First-principles data

PdHg$_2$Zn (Pmm2, #25), ε$_{biax}$ = +1.5% in the (001) plane
functional: DFT-PBEsol
cell parameter a: 3.132 Å
b-axis lattice constant: 4.560 Å
cell parameter along the c axis: 4.909 Å
density ρ: 13.57 g/cc
mean nearest-neighbour (NN) spacing: 2.779 Å
shortest center-to-vertex distance in the Hg coordination polyhedron: 2.798 Å

Fe2PdNi (P4/mmm), +3% biaxial strain in the (001) plane
functional: MACE-MPA-0 (machine-learned potential)
total energy per atom referenced to zero strain: 12.72 meV per atom
average in-plane stress (σ$_{xx}$ + σ$_{yy}$)/2 (tensile > 0): 5.111 GPa

TiTa$_5$Pt$_6$ (P2/m, #10), under 12 GPa pressure
functional: DFT-PBE
electronic density of states near the Fermi level (within about 0.4 eV): 0.616 states/eV per atom

cubic NaNbO$_3$
functional: DFT-r2SCAN
cell parameter a: 3.947 Å
density ρ: 4.427 g/cc
mean nearest-neighbour (NN) spacing: 2.137 Å
lab value: a = 3.9 Å (perovskite, cubic perovskite cell); NaNbO3 (orthorhombic, Pbcm): density 4.55 g/cm³

Al$_2$Ge$_4$O$_{11}$ (P-1, #2), ε_[010] = +0.5%, uniaxial
functional: rev-vdW-DF2
volume: 13.9 Å3/atom

Li$_4$AgF$_5$ (C2/m, #12)
functional: HSE06@PBE
calculated band gap: 4.74 eV

Ta2W (Fmmm), -0.75% uniaxial strain along [100]
functional: DFT (LDA)
electronic density of states near the Fermi level (within about 0.2 eV): 0.868 states/eV per atom
mean Fermi velocity ⟨v$_F$⟩: 6.016 10⁵ m/s
total energy per atom referenced to zero strain: 0.759 meV per atom
uniaxial stress σ (positive in tension): -1.702 GPa

hexagonal close-packed Pd, ε$_{biax}$ = +1% in the (10-10) plane
functional: DFT-r2SCAN
remark: without LO-TO splitting
highest-frequency Γ mode without LO–TO splitting: 204 cm-1

TiO2-II (Pbcn), +1% uniaxial strain along [001]
functional: DFT-r2SCAN
calculated band gap: 2.99 eV
lab value: TiO2 (Pbcn): band gap 3.18 eV (powder, nanostructure, valence-loss EELS and UV-VIS diffuse reflectance)

AgSnF$_6$ (P-1, #2), +3% (001) biaxial strain, out-of-plane dimension fixed
functional: DFT (LDA)
mean nearest-neighbour (NN) spacing: 1.989 Å
shortest center-to-vertex distance in the Ag coordination polyhedron: 2.081 Å
longest Ag bond length in the first coordination shell: 2.087 Å

rock-salt HfN, ε$_{biax}$ = -1.2% in the (001) plane
functional: PET-OMat-S (machine-learned potential)
volume: 11.4 Å3/atom
lab value: unstrained HfN (Fm-3m): volume 11.53 Å³/atom (diffraction)

rock-salt GaN
functional: DFT (LDA)
volume: 9.3 Å3/atom
lab value: GaN (P63mc): volume 11.52 Å³/atom (diffraction)

HfTi$_4$C$_2$N$_3$ (R3m, #160), +1% (0001) biaxial strain, out-of-plane dimension fixed
functional: GFN1-xTB (tight binding)
total energy per atom referenced to zero strain: 3.794 meV per atom
average in-plane stress (σ$_{xx}$ + σ$_{yy}$)/2 (tensile > 0): 5.122 GPa

NaAuTe (P4/nmm, #129)
functional: DFT (LDA)
formation energy per atom: -0.39 eV per atom

Mn$_6$FePd (Pm-3, #200)
functional: DFT-PBE
remark: not the ground state; doubtful: the average over energy may be far from the value at the Fermi level itself, and can even change the other way
electronic density of states near the Fermi level (within about 0.2 eV): 1.385 states/eV per atom

Ba$_3$SnS$_5$ (I4/mcm, #140), ε$_{biax}$ = +2% in the (001) plane
functional: DFT-PBEsol
cell parameter a: 8.525 Å
cell parameter along the c axis: 14.11 Å
density ρ: 4.476 g/cc
mean nearest-neighbour (NN) spacing: 2.735 Å
shortest center-to-vertex distance in the Sn coordination polyhedron: 2.363 Å
longest Sn bond length in the first coordination shell: 2.363 Å

PtPdNi$_2$ (I4/mmm, #139)
functional: SevenNet-0 (machine-learned potential)
remark: without LO-TO splitting
highest-frequency Γ mode without LO–TO splitting: 224 cm-1

Ti$_3$Mo$_3$C$_4$Si$_2$ (P3m1, #156)
functional: DFT-PBE
calculated band gap: 0.00 eV

CoGe$_2$ (Cmce, #64)
functional: PBE+rVV10L
electronic density of states near the Fermi level (within about 0.4 eV): 0.407 states/eV per atom

KAlF$_4$ (I-4m2, #119), +4.5% shear deformation between [100] and [001]
functional: HSE06+D3(BJ)-ATM
calculated band gap: 8.62 eV

NaCuSe (P4/nmm, #129), ε_[110] = +2.4%, uniaxial
functional: PET-MAD-S 1.6 (machine-learned potential)
total energy per atom referenced to zero strain: 1.426 meV per atom
uniaxial stress σ (positive in tension): 0.942 GPa

PbBi$_2$Sb$_2$Te$_7$ (P3m1, #156)
functional: GLLB-SC
harmonic average of the effective mass of holes over crystal directions: 0.086 m0

TlBr, two-dimensional (2D) nanosheet, under an in-plane biaxial strain of +3.2%
functional: DFT (LDA)
frequency of the lowest Γ-point optical mode (negative values denote imaginary frequencies): 22.35 cm-1

BiTe (R-3m, #166)
functional: DFT (LDA)
remark: doubtful: it includes the strain energy of another functional's geometry
total energy with respect to the P-3m1 structure: 99.70 meV per atom

In3Ga2N5 (R3m)
functional: r2SCAN+SOC
remark: doubtful: it includes the strain energy of another functional's geometry
formation energy per atom: -0.22 eV per atom

HfNbTi$_2$O$_8$ (Cmm2, #35)
functional: SevenNet-0 (machine-learned potential)
remark: without LO-TO splitting
highest-frequency Γ mode without LO–TO splitting: 662 cm-1

hexagonal diamond Si (P6$_3$/mmc, #194), ε_[1-100] = +1.2%, uniaxial
functional: SCC-DFTB (tight binding)
remark: without LO-TO splitting
highest-frequency Γ mode without LO–TO splitting: 507 cm-1
lab value: unstrained Si (4-layer polytype, P63/mmc): highest zone-centre phonon 516 cm⁻¹ (powder, Raman at room temperature)

AlBNAs (R3m, #160), -2.25% (10-10) biaxial strain, out-of-plane dimension fixed
functional: DFT-PBEsol
frequency of the lowest Γ-point optical mode (negative values denote imaginary frequencies): 141.5 cm-1

BaPbHf$_2$O$_6$ (P4/mmm, #123)
functional: DFT-r2SCAN
remark: doubtful: it includes the strain energy of another functional's geometry
formation energy per atom: -3.27 eV per atom

wurtzite AlSb (P6$_3$mc, #186), ε$_{biax}$ = -2.25% in the (10-10) plane
functional: DFT-PBEsol
volume: 28.5 Å3/atom
lab value: unstrained AlSb (F-43m): volume 28.86 Å³/atom (diffraction)

ordered Ta$_{0.4}$Nb$_{0.6}$N (R-3m, #166), under 5 GPa pressure
functional: DFT-PBE
cell parameter a: 3.112 Å
cell parameter along the c axis: 38.05 Å
density ρ: 11.09 g/cc
mean nearest-neighbour (NN) spacing: 2.189 Å
shortest center-to-vertex distance in the Nb coordination polyhedron: 2.206 Å
longest Nb bond length in the first coordination shell: 2.226 Å

BaPdNiAs$_2$ (I-4m2, #119), ε$_{biax}$ = +0.5% in the (110) plane
functional: DFT-PBEsol
cell parameter a: 4.268 Å
cell parameter along the c axis: 11.29 Å
density ρ: 7.304 g/cc
mean nearest-neighbour (NN) spacing: 2.635 Å
shortest center-to-vertex distance in the As coordination polyhedron: 2.439 Å
longest As bond length in the first coordination shell: 2.439 Å